revTPSS gives ScHfBi (P4/nmm) an atomic volume of 23.5 A^3/atom.
PBE+U predicts that K2LiNiF6 (Fm-3m) has an atomic volume of 13.1 A^3/atom.
vdW-DF3-opt1 predicts that Rh2In2Sn (P-3m1) has an atomic volume of 19.0 A^3/atom.
PBEsol predicts that SC16 GaAs (+2% [110] uniaxial strain) has an atomic volume of 21.0 A^3/atom. In experiments on unstrained GaAs (F-43m), the volume is 22.59 Å³/atom (diffraction).
PET-MAD-S 1.6+D3(BJ) (machine-learned potential) gives Sn6GeSi5 (P3m1) an atomic volume of 27.3 A^3/atom.
r²SCAN gives Mg4Sn3GeAs8 (P1) an atomic volume of 26.9 A^3/atom.
HSE06+D3 predicts that tetradymite-type Bi2Se2Te ((11-20) in-plane biaxial strain of +3%) has an atomic volume of 32.4 A^3/atom. In the lab, unstrained Bi2Se2Te (R-3m) shows a volume of 29.43 Å³/atom (diffraction).
r²SCAN gives Ca2OPo (P4/nmm) an atomic volume of 24.0 A^3/atom.
MACE-MPA-0+D3(BJ) (machine-learned potential) predicts that C5H5NO3S (P21/c) has an atomic volume of 10.3 A^3/atom. Measurements on C5H5NO3S (P21/c) find a volume of 10.26 Å³/atom (298 K, diffraction).
r²SCAN predicts that NiAuSn8 (C222) ((001) in-plane biaxial strain of -1%) has an atomic volume of 23.8 A^3/atom.
SOGGA predicts that Mg2SiSe4 (P-3m1) has an atomic volume of 22.8 A^3/atom.
SevenNet-0 (machine-learned potential) predicts that Cu3Al5 (C2/m) (at 4 GPa) has an atomic volume of 13.7 A^3/atom.
r²SCAN gives Cs2LiRhF6 (P-3m1) (-1% [11-20] uniaxial strain) an atomic volume of 17.0 A^3/atom.
r²SCAN predicts that TiIn (P4/mmm) has an atomic volume of 19.2 A^3/atom.
PET-OMat-S (machine-learned potential) gives Pd3Ag2Bi (Cmmm) an atomic volume of 17.8 A^3/atom.
r2SCAN+D3(BJ)-ATM+SOC predicts that Kr (Im-3m) has an atomic volume of 47.7 A^3/atom.